DFT results

Formula	Space group	System	experiment	Method	Result
hexagonal TiTe2	P63/mmc, hexagonal	-	TiTe2 (P-3m1): volume = 26.76 Å³/atom (diffraction)	rVV10	average volume per atom 28.0 Å3/atom
trigonal Cr2MoVN4	P3m1, trigonal	+0.8% biaxial strain in the (0001) plane	-	r2SCAN	density of states N(E) averaged over approximately EF ± 0.2 eV 0.523 states/eV per atom; strain energy Es 2.436 meV per atom; average in-plane stress (σxx + σyy)/2 (tensile > 0) 5.582 GPa
rhombohedral MgCaS2	R-3m, rhombohedral	-	-	DD-PBE0	theoretical E_gap 4.20 eV
tetragonal MnIn2	P4/mmm, tetragonal	-	-	PET-OMat-S (machine-learned potential)	E_form 0.08 eV/atom